Simulation summary

## Co₃Pt₂Ni₃ (space group Pm, monoclinic), [010] axis strained uniaxially by +4.5%
revPBE results
magnetization M: 1.0 Bohr magnetons per atom

## CoAl₂ (space group P-3m1, trigonal), 2 GPa
GGA-PBE results
magnetization M: 0.1 Bohr magnetons per atom

## D03 Fe3Ga (space group Fm-3m), on the lattice of Fe3Al
MS2 results
magnetization M: 1.7 Bohr magnetons per atom

## MgCuO₂ (space group Cm, monoclinic)
vdW-DF-cx results
magnetization M: 0.2 Bohr magnetons per atom

## FeCoPtNi (space group Pmm2, orthorhombic), [010] axis strained uniaxially by +1.6%
GGA-PBEsol results
magnetization M: 1.4 Bohr magnetons per atom
expt.: unstrained Fe0.25Co0.25Ni0.25Pt0.25 (alloy, Fm-3m): saturation moment per atom = 1.456 μB (50 K, isothermal magnetization curve)

## Ti₄Ru₅Ni (space group P4/mmm, tetragonal)
GGA-PBE results
magnetization M: 0.1 Bohr magnetons per atom

## Ag₂NiCr₃O₈ (space group R-3m, rhombohedral)
r2SCAN meta-GGA results
magnetization M: 0.6 Bohr magnetons per atom

## cubic perovskite potassium nickel trifluoride (space group Pm-3m, cubic), (001) biaxial strain, ε_∥ = +1.5%, ε_⊥ = 0
GGA-PBEsol results
remark: not the ground state
magnetization M: 0.4 Bohr magnetons per atom